Computed values

| compound | space group | system | theory | remark | result | observed |
|---|---|---|---|---|---|---|
| NaMgNdHg | #216 | -2% uniaxial strain parallel to [001] | SevenNet-l3i5 (machine-learned potential) | not the ground state | total energy per atom referenced to zero strain 0.062 meV/atom; applied uniaxial stress (σ > 0 for tension) -0.049 GPa | - |
| NbPt2Se6 | C2/m | on the lattice of NbPt2S6 | DFT (LDA) | - | density of electronic states g(E) within roughly 0.2 eV on either side of the Fermi level 0.460 states/eV per atom | - |
| Mo₄SSe₇ | #8 | (100) biaxial strain, ε = +0.8% | PBE0@PBE | - | theoretical min. direct gap 2.337 eV | - |
| Co₂NiSi₂ | #116 | - | DFT-PBE | - | cell volume per atom 12.1 Å³ per atom | - |
| NbTa3 | Cmmm | - | DFT-r2SCAN | - | mass per unit volume 14.58 g/cm³; mean nearest-neighbour (NN) spacing 2.861 angstrom; lattice parameter a 3.309 angstrom; cell parameter along the b axis 4.684 angstrom; c-axis lattice parameter 9.341 angstrom; mean first-shell distance at the Ta site 3.012 angstrom | - |
| InPbTe | R-3m | at 1.5 GPa | DFT (LDA) | - | cell volume per atom 33.9 Å³ per atom | - |
| HgZn₄S₅ | #160 | - | PET-OMat-S (machine-learned potential) | - | heat of formation -0.66 eV atom⁻¹ | - |
| Sc₂InYN₄ | #10 | - | WC | - | hole conductivity effective mass (directional harmonic mean) 0.405 m_e | - |
| VSi₂ (vanadium disilicide) | #139 | - | DFT-r2SCAN | - | density of electronic states g(E) within roughly 0.2 eV on either side of the Fermi level 0.385 states/eV per atom | - |
| SnC (tin monocarbide) | #216 | with the lattice vectors of WC | DFT-PBE | without LO-TO splitting | highest Γ-point phonon frequency 711 cm^-1 | - |
| K₄RuIrO₆ | #5 | - | SevenNet-l3i5 (machine-learned potential) | - | incompressibility 94 GPa | - |
| NiAuCu₂In₂ | #187 | - | DFT-PBEsol | - | density of electronic states g(E) within roughly 0.2 eV on either side of the Fermi level 0.330 states/eV per atom | - |
| L10 PdZn | #123 | -1% uniaxial strain parallel to [100] | MACE-MPA-0 (machine-learned potential) | - | cell volume per atom 14.4 Å³ per atom | unstrained PdZn (P4/mmm): volume 14.06 Å³/atom (diffraction) |
| Ge₅Sn | #155 | - | DFT-PBEsol | - | mass per unit volume 6.766 g/cm³; mean nearest-neighbour (NN) spacing 2.927 angstrom; lattice parameter a 5.218 angstrom; c-axis lattice parameter 15.05 angstrom; average distance from the Ge site to its 12 nearest neighbors 3.034 angstrom | - |
| HfSSe | P3m1 | +1% biaxial strain in the (0001) plane, other dimensions held | B3PW91 | - | theoretical band-gap energy 1.95 eV | - |
| InGaO₃ | #8 | - | DFT-PBE | - | electron band mass 0.16 m_e | - |
| GeSi3C3Sn | P3m1 | at 1 GPa | WC | - | theoretical band-gap energy 0.00 eV | - |
| ScInN₂ | #123 | - | LAK | - | theoretical min. direct gap 1.550 eV | - |
| W3Mo5N8 | Pmm2 | Pmm2 order with 56% unlike pairs | AM05 | - | density of electronic states g(E) within roughly 0.4 eV on either side of the Fermi level 0.382 states/eV per atom | - |
| PbBi | P-6m2 | - | DFT-PBE | doubtful | energy relative to the P4/mmm phase 6.03 meV/atom | - |
| GeSiO4 | Cmmm | - | DFT-r2SCAN | - | cell volume per atom 8.5 Å³ per atom | - |
| InBNP | #8 | - | PET-MAD-S 1.6 (machine-learned potential) | without LO-TO splitting | highest Γ-point phonon frequency 1004 cm^-1 | - |
| kesterite-type copper zinc tin selenide | - | uniaxial strain ∥ [001]: -2.25%, transverse dimensions constant | DFT-PBE | - | theoretical band-gap energy 0.00 eV | unstrained Cu2ZnSnSe4 (I-4): band gap 1.0 eV |
| CdZnSSe | #156 | uniaxial strain ∥ [0001]: +3.6%, transverse dimensions constant | DFT-PBEsol | - | mean nearest-neighbour (NN) spacing 2.474 angstrom; minimum first-shell distance around S 2.427 angstrom; maximum first-shell bond length around sulfur 2.556 angstrom | - |